First-principles data

formula & symmetry & case & experimental value & functional & remark & result \\
\hline
ordered Sr$_{0.5}$Ca$_{0.5}$MgAg$_2$ & #25 & biaxial ε$_∥$ = +2.4%, (010) plane & - & GGA-PBEsol & - & DOS within ~0.2 eV of E$_F$ 0.451 states/eV per atom; strain energy 5.780 meV per atom; avg. in-plane stress (+ = tension) 1.689 GPa \\
NiTaNb$_2$W$_4$ & #12 & biaxial ε$_∥$ = -1%, (001) plane & - & vdW-DF3-opt2 & - & DOS within ~0.2 eV of E$_F$ 0.804 states/eV per atom \\
SrTiB$_4$ & #191 & - & - & HSE06 hybrid DFT & - & DOS within ~0.2 eV of E$_F$ 0.245 states/eV per atom \\
NbW5Mo & Fmm2 & +0.75% biaxial strain in the (001) plane & - & r2SCAN meta-GGA & - & DOS within ~0.2 eV of E$_F$ 0.393 states/eV per atom; strain energy 2.736 meV per atom; avg. in-plane stress (+ = tension) 3.604 GPa \\
TiCo$_2$Al & #123 & fixed TiRu$_2$Al cell & unstrained TiCo2Al (Fm-3m): ordered moment 0.35 μB (for Co) & GGA-PBEsol & - & DOS within ~0.2 eV of E$_F$ 0.507 states/eV per atom; average v$_F$ 3.310 10⁵ m/s; electron spin polarization in an energy window around E$_F$ 56.31 %; maximum atom-resolved spin moment 0.695 μB \\
BaAg2As2 & I4/mmm & - & - & TM & - & DOS within ~0.2 eV of E$_F$ 0.394 states/eV per atom \\
6R-TaSe$_2$ & - & biaxial ε$_∥$ = -1%, (0001) plane & - & DFT-LDA & - & DOS within ~0.2 eV of E$_F$ 0.634 states/eV per atom \\
PdTe$_5$ & #12 & biaxial ε$_∥$ = +1%, (001) plane & - & GGA-PBEsol & doubtful: it relaxed to a cell whose proportions differ from the given one's by over 8% & DOS within ~0.2 eV of E$_F$ 0.266 states/eV per atom; strain energy 1.054 meV per atom; avg. in-plane stress (+ = tension) 0.685 GPa \\